Simulation summary

Compound  Symmetry  System  Functional  Energy of formation [eV/atom]  experiment
Zn4Se3S  R3m, no. 160  -  r2SCAN+rVV10  -0.9  -
CrWO4  Cmmm, no. 65  -  r2SCAN meta-GGA  -2.3  -
TcCd11As24  C222, no. 21  -  r2SCANh  -0.1  -
AgTeSe  P2/c, no. 13  -  r2SCAN+rVV10  0.0  -
GeSb3Te6  P21/m, no. 11  -  r2SCAN+rVV10  -0.1  -
Ca3NiCu2  Pnma, no. 62  -  r2SCAN meta-GGA  -0.1  -
InCrO3  Pnma  -  r2SCAN+rVV10  -2.2  -
Ag16Mg7Ga8SnF56  C2/m  -  r2SCAN meta-GGA  -2.5  -
NaUCl6  R3, no. 146  -  r2SCAN+rVV10  -2.0  -
Ba4Mo3O10  I4/mmm, no. 139  -  HSE06 hybrid DFT  -2.5  -
Ta5Ga2C3  R-3m  -  r2SCAN meta-GGA  -0.6  -
Pb7In16TiO40  Fmm2, no. 42  -  r2SCAN meta-GGA  -1.6  -
1T-titanium disulfide  P-3m1, no. 164  -  r2SCAN+D4  -1.5  formation enthalpy -407 kJ/mol (powder, thermochemical tables of Kubaschewski et al.)
CsFeF3  C2/c, no. 15  -  r2SCAN+U  -2.8  -
spinel magnesium orthogermanate  -  -  PBE0  -2.4  -
La4Pd20Sn12H  Pm, no. 6  non-spin-polarized  r2SCAN meta-GGA  -0.6  -
La4BrCl3  I4/mmm  -  r2SCAN+rVV10  -1.8  -
InSn2Te3  P-3m1, no. 164  -  r2SCAN meta-GGA  -0.3  -
Ca3AgO4  Pm-3m  -  r2SCAN meta-GGA  -2.5  -
BaLu2O4  Pnma, no. 62  -  r2SCAN meta-GGA  -3.6  -
LaRhPt2  R-3m  -  r2SCAN meta-GGA  -0.9  -
TaRh7  P4/mmm, no. 123  -  r2SCAN meta-GGA  -0.3  -
aluminium sulfide  R-3m, no. 166  -  r2SCAN+D4  -1.2  Al2S3 (P61): formation enthalpy -724 kJ/mol (single crystal, 298 K)
InGa3Nb12O36  Cm, no. 8  -  r2SCANh  -2.7  -